- half-Heusler TiCoAs (F-43m), neutral As vacancy, 24-atom cell: WC calculated width of the largest electronic gap close to E_F 0.401 eV, calculated E_LUMO − E_HOMO 0.000 eV
- Al₂B₄PN₅ (C222): HSE06@PBE calculated width of the largest electronic gap close to E_F 3.143 eV, calculated E_LUMO − E_HOMO 3.143 eV
- half-Heusler NbFeSb, neutral iron monovacancy, 24-atom host supercell: r2SCAN meta-GGA calculated width of the largest electronic gap close to E_F 0.447 eV, calculated E_LUMO − E_HOMO 0.000 eV [measured: undoped NbFeSb (F-43m): band gap 0.41 eV (room-temperature FTIR reflectance)]
- Ga₄Al₃Sb₇ (Cm), magnesium on the gallium site (site 3 of 4), 1/12 substitution: r2SCAN meta-GGA calculated width of the largest electronic gap close to E_F 0.536 eV, calculated E_LUMO − E_HOMO 0.000 eV
- alpha-cristobalite SiO2 (P41212), Ga substituting for Si, 1 in 8: DFT-LDA calculated width of the largest electronic gap close to E_F 5.503 eV, calculated E_LUMO − E_HOMO 0.000 eV [measured: undoped SiO2 (quartz, P3121): band gap 9.0 eV (approximate)]
- Mg₂SSe (R3m), antimony on the magnesium site (next to 3 S and 1 Se), 1/14 substitution: HSE06 hybrid DFT (remark: doubtful) calculated width of the largest electronic gap close to E_F 1.272 eV
- δ-GaSe, silicon on the gallium site (site 1 of 4), 4.17% Si doping: DFT-LDA calculated width of the largest electronic gap close to E_F 0.393 eV, calculated E_LUMO − E_HOMO 0.000 eV [measured: GaSe (P63mc): band gap 2.3 eV (film, 3 layers, 77 K, scanning tunnelling spectroscopy)]
- Zn₅S₃SeTe (Cm), neutral tellurium on the sulfur site (site 2 of 3), 30-atom host supercell: PBE0@PBE calculated width of the largest electronic gap close to E_F 1.929 eV, calculated E_LUMO − E_HOMO 1.929 eV
- β-GaAlO₃ (C2/m): r2SCAN0 calculated width of the largest electronic gap close to E_F 5.980 eV, calculated E_LUMO − E_HOMO 5.980 eV [measured: GaAlO3 (alloy, R-3c): band gap 6.45 eV (film, XPS energy-loss onset)]
- fergusonite YNbO₄ (C2/c), neutral oxygen monovacancy (3-fold site), 24-atom host supercell: HSE06+D3(BJ)-ATM calculated width of the largest electronic gap close to E_F 3.249 eV, calculated E_LUMO − E_HOMO 1.857 eV [measured: undoped YNbO4 (C2/c): band gap 4.1 eV]
- Sn2GeSeTe2 (P3m1): DFT (PBEsol) calculated width of the largest electronic gap close to E_F 0.215 eV, calculated E_LUMO − E_HOMO 0.215 eV
- InGaAl₂O₆ (Cm), zinc on the aluminum site (site 2 of 2), 1/6 substitution: HSE06+D4 calculated width of the largest electronic gap close to E_F 3.637 eV, calculated E_LUMO − E_HOMO 0.339 eV, total magnetic moment per cell 1 μB, max. atomic spin moment m_s 0.257 μB